Simulation summary

the Co-Ni-Ga compound CoNi2Ga3 (space group #123) was studied in OFR2, where its average volume per atom equals 11.6 Å³ per atom.
BiSbGeO5 (space group #8) was studied in r²SCAN+D3(BJ) (remark: doubtful: it includes the strain energy of another functional's geometry), where its formation enthalpy equals -1.55 eV per atom.
NaGeSb (space group R3m) was studied in PET-OMat-S (machine-learned potential), where its average volume per atom equals 28.6 Å³ per atom.
Ag3AlGa2O6 (space group C2/m) was studied in vdW-DF2, where its average volume per atom equals 13.1 Å³ per atom.
tetragonal rutile SnO2 (+1.5% biaxial strain in the (100) plane) was studied in GGA-PBEsol (remark: without LO-TO splitting), where its ω_max(Γ) equals 721 cm⁻¹. When unstrained SnO2 (rutile, P42/mnm) is measured, the highest zone-centre phonon is 779.2 cm⁻¹ (powder, Raman).
the Ca-La-Rh-Co compound CaLaRhCo (space group #38) was studied in MACE-MPA-0 (machine-learned potential) (remark: doubtful: it relaxed to a cell whose proportions differ from the given one's by over 8%), where its arithmetic mean of the Voigt and Reuss shear moduli equals 21.61 GPa, its E_Hill equals 56.86 GPa, its Poisson's ratio from the Hill-averaged bulk and shear moduli equals 0.316, its longitudinal sound velocity vl (polycrystalline) equals 3.663 km/s, its speed of sound (shear waves, polycrystal) equals 1.901 km/s and its θD from elastic constants equals 220.7 K.
Within B3PW91, K2PdS2 (space group Immm) is found to have a calculated band gap of 2.57 eV.
Within DD-r²SCANH, HgCd4SSe4 (space group #160) (-0.8% biaxial strain in the (0001) plane) is found to have a calculated smallest direct gap of 1.157 eV.